Simulation summary

Crystal  Symmetry  Method  Remark  Result  lab value
RhCa6  C2/m  r2SCAN+rVV10  -  E_form -0.2 eV per atom  -
K2Na2O3  P-6m2  DFT-r2SCAN  -  E_form -1.2 eV per atom  -
VO(OH)2  C2/c  r2SCAN+U+rVV10  -  mass per unit volume 3.35 g/cm³; energy relative to competing phases -7 meV per atom  density 3.24 g/cm³ (duttonite)
Al2Au2K  I4/mmm  DFT-PBE  -  mass per unit volume 7.11 g/cm³; cohesive energy of the solid 3.11 eV per atom; electronic density of states at the Fermi level N(E_F) 0.48 per eV per atom  -
Sn2PO4Cl  Ama2  DFT-r2SCAN  -  V/N 18 Å^3/atom  volume 17.37 Å³/atom (diffraction)
LaKO2  I41/amd  DFT-HSE06  -  calculated minimum direct band gap 4.72 eV  -
ErSmLi2Te4  R-3m  optB86b-vdW  -  V/N 28 Å^3/atom  -
SnMgYb  P63mc  DFT-r2SCAN  -  shear modulus μ 35.6 GPa; elastic modulus (E) 84 GPa  -
NbAlEuKO6  P1  the Hubbard-I limit (on PBEsol, with multiplets scaled to measurement)  -  Hubbard-I lanthanide valency 3; E_CT (VB → 4f) 2.2 eV  -
Nd2GeS  I41/amd  r2SCAN+rVV10  4f moments left out  net spin moment 0.0 μB per atom  -
epsilon-NbN  -  DFT-r2SCAN  -  V/N 11 Å^3/atom  NbN (Fm-3m): volume 10.57 Å³/atom (diffraction)
In7Ir2Y  I4/mmm  DFT-r2SCAN  -  V/N 23 Å^3/atom  -